Calculated properties

We ran PET-MAD-S 1.6 (machine-learned potential) on Al<sub>12</sub>As<sub>8</sub>P<sub>3</sub>Sb [No. 8] and found that its formation energy from the elements is -0.60 eV/atom.
We ran DFT-LDA on Cu<sub>2</sub>InO<sub>4</sub>Sc [No. 12] (remark: without LO-TO splitting) and found that its top zone-centre optical mode is 702 cm^-1.
We ran r2SCAN meta-GGA on Sn substituting for Sb (4-fold site) in Ni2AuAlSb2 [R3m] (1 in 8) (remark: doubtful: it includes the strain energy of another functional's geometry) and found that its energy of substitution is 0.00 eV.
When Pb<sub>6</sub>S<sub>5</sub>Se [No. 12] is calculated with GGA-PBE, the cell parameter a is 7.401 Å, the lattice parameter b is 12.82 Å, the c-axis lattice parameter is 7.402 Å, the calculated density is 7.433 g/cc, the mean distance to the closest neighbouring atom is 2.996 Å and the conventional unit cell angle β is 109.5 degrees.
When a substitutional antimony impurity at the zinc site (SbZn) (site 1 of 2) in CdHgSe<sub>2</sub>Te<sub>2</sub>Zn<sub>2</sub> [No. 6] (12.5% Sb) is calculated with PBE+D3(BJ), the theoretical electronic gap between occupied and empty levels is 0.000 eV.
When a sheet of InAlS2 is calculated with HSE06 hybrid DFT (remark: doubtful), the CBM depth below vacuum is 4.58 eV.
When CaF<sub>4</sub>Zn [No. 123] is calculated with revPBE, the mean atomic volume is 12.7 A^3/atom. When CaF4Zn (I41/a) is measured, the volume is 13.00 Å³/atom (diffraction).
When trirutile MgO<sub>6</sub>Ta<sub>2</sub>(100) (7.2 Å film) is calculated with GGA-PBE, the CBM depth below vacuum is 4.85 eV.
We ran GGA-PBEsol on CGeSi<sub>5</sub>Sn [No. 8] and found that its near-Fermi-level density of states (DOS, window half-width ≈ 0.4 eV) is 0.171 states/eV per atom and its max. Γ phonon freq. (computed cell) is 715.5 cm^-1.
When O<sub>4</sub>TiZr(001) [No. 13] (7.7 Å film) is calculated with HSEsol, the theoretical bandgap energy is 3.99 eV. Experiment gives bulk O4TiZr (alloy, Pbcn) a band gap of 3.65 eV (diffuse reflectance at room temperature).
When GeSi<sub>3</sub>(11-20) [No. 160] (3.9 Å film, hydrogen-capped) is calculated with GGA-PBEsol, the CBM depth below vacuum is 2.97 eV.
We ran r²SCAN+D3(BJ) on As<sub>2</sub>In<sub>3</sub>N(11-20) [No. 156] (4.0 Å film) (remark: doubtful: it includes the strain energy of another functional's geometry) and found that its surface formation energy is 0.44 J/m2.
We ran GGA-PBEsol on GaNaTe2 [I4/mcm] and found that its formation energy from the elements is -0.56 eV/atom.
We ran GGA-PBEsol on a neutral niobium vacancy (VNb) in CN<sub>2</sub>Nb<sub>2</sub>Ta [No. 71] (30-atom cell, from the pure elements) and found that its energy of formation is 1.44 eV.
When Al<sub>4</sub>As<sub>3</sub>P [No. 215] is calculated with DFT-LDA, the mean atomic volume is 21.8 A^3/atom.
When a substitutional tin impurity at the hafnium site (SnHf) (site 1 of 3) in Hf<sub>3</sub>SSe<sub>5</sub> [No. 156] (1 in 12) is calculated with DFT-LDA (remark: doubtful: it includes the strain energy of another functional's geometry), the energy of substitution is 3.63 eV.